Computed values

PBEsol run on MoPtSe2Te2, sheet, on the lattice of ZrPtSe2Te2 finished: net magnetic moment μ = 0.08 μ_B/atom
PBEsol run on CoCu3MnPd3 (space group P-4m2) finished: net magnetic moment μ = 0.82 μ_B/atom
PBE run on CCoGa2Ta3 (space group Fd-3m) finished: net magnetic moment μ = 0.00 μ_B/atom
PBE run on Co4Fe5Pd (space group P4/mmm), under biaxial strain of +1% in the (001) plane finished: net magnetic moment μ = 2.13 μ_B/atom
r2SCAN run on F2MnO3W (space group Cmcm) finished: net magnetic moment μ = 0.00 μ_B/atom
PBE run on CaMnSSe (space group Cm), +1.6% [100] uniaxial strain, lateral dimensions fixed finished: net magnetic moment μ = 0.00 μ_B/atom
WC run on LiMoO8P2 (space group P3) finished: net magnetic moment μ = 0.08 μ_B/atom
AM05 run on FeLa2O6Sc (space group P4/mmm), under an applied pressure of 10 GPa finished: net magnetic moment μ = 0.24 μ_B/atom
r2SCAN run on B4CoMn3 (space group Pm) finished: net magnetic moment μ = 0.81 μ_B/atom
PBEsol run on CrMgO3 (space group Pm-3m) finished: net magnetic moment μ = 0.29 μ_B/atom
LDA run on CuO6SbSr2 (space group Fm-3m) finished: net magnetic moment μ = 0.00 μ_B/atom
PBE run on CoFe2Ni (space group Pmmm), under biaxial strain of +2% in the (001) plane finished: net magnetic moment μ = 1.72 μ_B/atom
WC run on Ni7Pt (space group C2/m) finished: net magnetic moment μ = 0.59 μ_B/atom
LDA run on CoIrNiTi (space group Pmmm) finished: net magnetic moment μ = 0.06 μ_B/atom
PBEsol run on B2 MnNi (space group Pm-3m) (remark: not the ground state) finished: net magnetic moment μ = 0.00 μ_B/atom
PBEsol run on BaCo2Li9 (space group P6/mmm) finished: net magnetic moment μ = 0.21 μ_B/atom
vdW-DF run on ordered CsNiCl1.5I1.5 (space group Cm), moments aligned ferromagnetically finished: net magnetic moment μ = 0.40 μ_B/atom
PBE run on Se5TaV (space group Pm) finished: net magnetic moment μ = 0.10 μ_B/atom
HSE03 run on Ba2HfO6Ru (space group P4/mmm) (remark: not the ground state; doubtful: the k-mesh, or the interpolation on it, may be too coarse) finished: net magnetic moment μ = 0.21 μ_B/atom
PBEsol run on Ba2LaO6Ru (space group P-1), under uniaxial strain of -1% in the [100] direction finished: net magnetic moment μ = 0.30 μ_B/atom
LDA run on CoNi3 (space group R-3m), under uniaxial strain of -1.5% in the [0001] direction finished: net magnetic moment μ = 0.83 μ_B/atom [expt.: unstrained Co0.25Ni0.75 (alloy, Fm-3m): saturation moment per atom 0.89 μB]
PBE+U run on Ba2CrF6O (space group Cc) finished: net magnetic moment μ = 0.20 μ_B/atom
PBEsol run on CuMnSSe, atomically thin sheet (remark: not the ground state) finished: net magnetic moment μ = 1.00 μ_B/atom
PBEsol run on Cr5Te8 (space group P-3m1), under an applied pressure of 2 GPa finished: net magnetic moment μ = 1.08 μ_B/atom [expt.: CrTe1.6 (alloy, C2/m) at ambient pressure: saturation moment per atom 0.9231 μB (saturation magnetization)]
PBEsol run on CoMnO6Sn2 (space group R3) finished: net magnetic moment μ = 0.19 μ_B/atom
r2SCAN run on CoPd (space group R-3m), under uniaxial strain of -1.5% in the [0001] direction finished: net magnetic moment μ = 1.10 μ_B/atom [expt.: unstrained CoPd (Fm-3m): saturation moment per atom 1.16 μB (extrapolated to 0 K and infinite field, magnetic induction)]
PBE run on FeMn2Sn2 (space group Pnma) finished: net magnetic moment μ = 1.43 μ_B/atom
SCAN run on AgVTe2 (space group R-3m), on the lattice of AgSbTe2 finished: net magnetic moment μ = 0.54 μ_B/atom
PBE+U run on LiO5V2 (space group Pmn21) finished: net magnetic moment μ = 0.12 μ_B/atom
WC run on α-chromia, under biaxial strain of -2% in the (10-10) plane finished: net magnetic moment μ = 0.00 μ_B/atom
r2SCAN run on CaFe4O7Y (space group C2) finished: net magnetic moment μ = 0.00 μ_B/atom
r²SCAN0 run on LiMnPO4 (space group P-421m) (remark: not the ground state) finished: net magnetic moment μ = 0.71 μ_B/atom